Simulation summary

| formula | space group | case | functional | computed direct band gap [eV] | measured |
|---|---|---|---|---|---|
| AuBr | P4_2/ncm, #138 | - | HSE06@PBE | 2.405 | - |
| HfZrS3Se | Pm, #6 | sheet, 1 ML | PBE0@PBE | 2.440 | - |
| wurtzite CdTe(10-10) | - | film thickness 4.0 Å | HSE06@PBE | 2.470 | CdTe (P63mc): band gap 1.47 eV (film, UV-Vis absorption) |
| trigonal In2S3 | P-3m1, #164 | sheet, 3-layer | HSE06@PBE | 1.624 | bulk In2S3 (β, tetragonal, spinel type, I41/amd): smallest direct gap 2.03 eV |
| BaTiNi2Sb2(11-20) | R3m, #160 | film thickness 4.3 Å | PBE | 0.403 | - |
| BaAg2S2 | P-3m1 | (11-20) surface, 8.6 Å film | PBE0@PBE | 2.865 | - |
| GaAlNP(11-20) | P3m1, #156 | film thickness 3.5 Å | r2SCAN | 2.828 | - |
| 3R-AgInO2(11-20) | - | film thickness 4.9 Å | HSEsol | 1.786 | bulk AgInO2 (3-layer polytype, R-3m): smallest direct gap 3.0 eV (powder, diffuse reflectance) |